Computed values

According to GGA-PBEsol, WC-type VN (P-6m2) has a volume of 8 Å³/atom. As measured, VN (Fm-3m) has a volume of 8.82 Å³/atom (293 K, diffraction).